Os₄ScLu [P6₃mc, hexagonal] | PET-OMat-S (machine-learned potential) | polycrystalline shear wave velocity 1.964 km s⁻¹ | ΘD (elastic) 255.4 K
NbTa₃As₃P [C2, monoclinic] | DFT (PBE) | average distance from Nb to its 6 nearest neighbors 2.615 Å | average distance from Ta to its 6 nearest neighbors 2.608 Å
Si₂CGe [P1, triclinic], arsenic at the germanium position (AsGe) (site 3 of 3), 1 out of 6 | DFT (PBEsol) | density of states N(E) averaged over approximately EF ± 0.4 eV 0.222 states/eV per atom
BST 50/50 [Cm, monoclinic], iron at the titanium position (FeTi) (site 1 of 2), 1 out of 6 | LAK (remark: doubtful: it includes the strain energy of another functional's geometry) | substitution energy 6.7 eV
MoWTa [I4mm, tetragonal], (100)-oriented surface, d_slab = 9.5 Å | DFT-LDA | work function Φ 4.5 eV
Al₂PAs [R3m, rhombohedral], (112̄0)-oriented surface, d_slab = 13.9 Å | DFT (PBEsol) | E_vac − E_CBM 4.6 eV
tetragonal YOCl [P4/nmm] | DFT (r2SCAN) (remark: doubtful: it includes the strain energy of another functional's geometry) | formation energy -3.5 eV atom⁻¹; vs observed: formation enthalpy = -1020 kJ/mol, or -3.53 eV/atom (powder, 298 K, oxide melt drop solution calorimetry)
SnSi₄C₅ [Cm, monoclinic], neutral vacant carbon site (VC) (site 4 of 5), pure-element reservoirs, 30-atom supercell | SevenNet-l3i5 (machine-learned potential) | formation energy 3.0 eV
GaInAsSb [Pmm2, orthorhombic], neutral arsenic interstitial (Asᵢ), 32-atom supercell | DFT-LDA (remark: doubtful) | total magnetization of the cell 0.449 μ_B | highest spin moment of any atom 0.115 μ_B
GaInPAs [I2₁2₁2₁, orthorhombic] | DFT (PBEsol) | lattice parameter a 5.748 Å | lattice constant b 5.751 Å | lattice parameter c 11.59 Å
zirconium(IV) oxide [Pca2₁, orthorhombic], (100)-oriented surface, d_slab = 7.9 Å | rigid-ion Morse (force field) (remark: doubtful: the cells may differ in a second way, such as a distortion that only some of them made, so their differences needn't come from the stated change) | surface formation energy 2.1 J m⁻²; vs observed: ZrO2 (amorphous): mean surface energy = 0.7 J/m² (surface enthalpy, derived from experimental data)
Pb₂SSe [P4/mmm, tetragonal], (110)-oriented surface, d_slab = 12.0 Å | LAK | E_vac − E_VBM 4.5 eV
MoW₃Si₈ [Immm, orthorhombic], (010)-oriented surface, d_slab = 7.9 Å | DFT (PBE) | ⟨dNN⟩ 2.550 Å | distance between the top and bottom atomic planes of the slab 6.363 Å | minimum atomic pair distance r_min 2.534 Å
BiPb [P4/mmm, tetragonal], (110)-oriented surface, d_slab = 12.5 Å | DFT (r2SCAN) | surface formation energy 0.3 J m⁻²
bcc columbium, (111)-oriented surface, d_slab = 4.8 Å | DFT-LDA | density of states N(E) averaged over approximately EF ± 0.2 eV 0.929 states/eV per atom
CaSr₂F₆ [P3̄m1, trigonal] | DFT-LDA | C13 66.63 GPa | C33 141.4 GPa | C44 43.56 GPa